Calculated properties

* Nb3CN2 (P-6m2, No. 187), neutral C-site vacancy, 48-atom supercell: hybrid DFT (HSE06) density of states N(E) averaged over approximately EF ± 0.4 eV 0.300 states/eV per atom
* CrSnO2 (P63/mmc), Pb substituting for Sn, 1 in 8: hybrid DFT (HSE06) density of states N(E) averaged over approximately EF ± 0.4 eV 0.105 states/eV per atom, near-EF spin polarization 2.58 %, total magnetic moment per cell 23.84 μ_B, largest atomic spin magnetic moment 2.669 μ_B
* AlNb4C3 MAX phase, Mo atom occupying a Nb lattice site (3-fold site), 4.17% Mo doping: DFT (PBEsol) density of states N(E) averaged over approximately EF ± 0.4 eV 0.321 states/eV per atom
* Sn2CaTe3 (Immm, No. 71), (001)-oriented surface, film 13.4 angstroms in thickness: DFT (r2SCAN) EA 4.47 eV
* AlGa4InSb6 (P2, No. 3), neutral antisite In on the Ga sublattice (site 2 of 2), 24-atom supercell: GW (G0W0 from HSE06) calculated max. energy gap near EF 0.987 eV, calculated ε(lowest unoccupied) − ε(highest occupied) 0.987 eV
* FeMnTa2 (P4/mmm, No. 123), (110)-oriented surface, film 8.6 angstroms in thickness: DFT (r2SCAN) total magnetic moment per atom 0.55 μB per atom
* Rb2PoCl6 (I4/m, No. 87), (101)-oriented surface, film 6.0 angstroms in thickness: hybrid DFT (HSE06) ionization energy 7.45 eV
* In4Se3S, neutral In vacancy (site 8 of 8) in a sheet, 32-atom cell: DFT (PBEsol) (remark: doubtful: the cells may differ in a second way, such as a distortion that only some of them made, so their differences needn't come from the stated change) total magnetic moment per cell 1 μ_B, largest atomic spin magnetic moment 0.196 μ_B
* Al3As2Sb (Pmn21, No. 31), (100)-oriented surface, film 12.4 angstroms in thickness: hybrid DFT (HSE06) calculated smallest valence-to-conduction band gap at the same k-point 1.619 eV
* Ir2MnTa (P4/mmm, No. 123), Fe atom occupying an Ir lattice site, on 1 of 16 sublattice sites: r2SCAN+rVV10 density of states N(E) averaged over approximately EF ± 0.4 eV 0.551 states/eV per atom, near-EF spin polarization -30.48 %, total magnetic moment per cell 31.11 μ_B, largest atomic spin magnetic moment 3.662 μ_B
* ordered Ta0.125Nb0.875N (P-6m2, No. 187): HSE12s calculated bandgap energy 0.00 eV
* In2CuAu9 (P4/mmm, No. 123), Ga atom occupying an Au lattice site (site 4 of 4), on 1 of 18 sublattice sites: hybrid DFT (HSE06) substitution energy E_sub -0.16 eV
* WNb3HfC5 (R3m, No. 160), neutral antisite Hf on the Nb sublattice (site 1 of 3), 40-atom supercell: DFT (r2SCAN) mean outward displacement of first-shell atoms from the defect site 0.027 Å, largest atomic shift in the host crystal 0.164 Å
* Bi2InAu3 (C2/m, No. 12), Zn atom occupying an In lattice site, on 1 of 6 sublattice sites: DFT (r2SCAN) (remark: doubtful) density of states N(E) averaged over approximately EF ± 0.4 eV 0.312 states/eV per atom
* Mn3Sb2 (R-3m, No. 166): DFT (PBEsol) compression modulus 128 GPa
* Y2GeO5 (C2/c, No. 15), Co atom occupying a Ge lattice site, on 1 of 4 sublattice sites: GW (G0W0 from r2SCAN) calculated ε(lowest unoccupied) − ε(highest occupied) 3.654 eV
* LiNaPb2BrCl5 (P1): rev-vdW-DF2 (remark: doubtful: it includes the strain energy of another functional's geometry) formation energy referenced to the R3 phases of LiNaPb2Cl6 and LiNaPb2Br6 0.993 meV/atom
* La2Sb (P4/nmm, No. 129), (100)-oriented surface, film 9.2 angstroms in thickness: DFT (r2SCAN) density of states N(E) averaged over approximately EF ± 0.2 eV 1.281 states/eV per atom
* alpha-V2Zn3O8, Ti atom occupying a Zn lattice site (site 2 of 2), on 1 of 6 sublattice sites: DD-r2SCANH (remark: doubtful) calculated max. energy gap near EF 2.703 eV [measured: undoped V2Zn3O8 (Cmce): band gap 2.96 eV (powder, UV-vis absorption edge with integrating sphere)]
* ordered Cs1.5Rb0.5AgP0.5As0.5 (Pm, No. 6): HLE16 harmonic average of the effective mass of holes over crystal directions 2.439 mₑ
* HgCuAgSiSe4 (I-4, No. 82), Bi atom occupying a Hg lattice site, on 1 of 4 sublattice sites: r2SCAN+D3(BJ) (remark: doubtful: it includes the strain energy of another functional's geometry) substitution energy E_sub 0.81 eV
* RhMg4Ca (Pmma, No. 51), neutral antisite Mg on the Ca sublattice, 24-atom supercell, elemental reference states: DFT (r2SCAN) E_form 0.77 eV
* ordered Ge0.5Si0.5O2 (P21/c, No. 14), (001)-oriented surface, film 9.4 angstroms in thickness: SCAN EA 4.23 eV
* Ca2NH (R-3m, No. 166), (11-20)-oriented surface, film 7.1 angstroms in thickness: hybrid DFT (HSE06) calculated smallest valence-to-conduction band gap at the same k-point 1.971 eV